[HSE03] WZ InP, -1% equibiaxial strain in (0001): theoretical energy gap = 1.41 eV; vs experiment: InP (P63mc): band gap = 1.42 eV (nanostructure, 300 K, photoluminescence)
[HSE06@PBE] SnGe₂STe₂ in Cm, #8, uniaxially strained by +2% along [010], zero transverse strain: theoretical energy gap = 0.85 eV
[hybrid DFT (HSE06)] CdI2-type HfSe₂, -1.5% equibiaxial strain in (0001): theoretical energy gap = 0.69 eV; vs experiment: unstrained HfSe2 (CdI2 type, P-3m1): band gap = 1.13 eV (indirect, optical absorption)
[DFT (PBEsol)] Ni₄SiGe₃ in Pm, #6, +2% equibiaxial strain in (010): theoretical energy gap = 0.00 eV
[hybrid DFT (HSE06)] CdGa₂S₄ in Fd3̄m, #227: theoretical energy gap = 2.51 eV; vs experiment: CdGa2S4 (I-4): band gap = 3.44 eV
[LAK] Sc₃In₂N₅ in I4/mmm, #139: theoretical energy gap = 0.97 eV
[HSE06@PBE] MgZnGe₂O₆ in R3, #146: theoretical energy gap = 4.87 eV
[HSE06@PBE] Sr₂HfSnO₆ in I4/m, #87, (001) biaxial strain, ε_∥ = +3%, ε_⊥ = 0: theoretical energy gap = 5.31 eV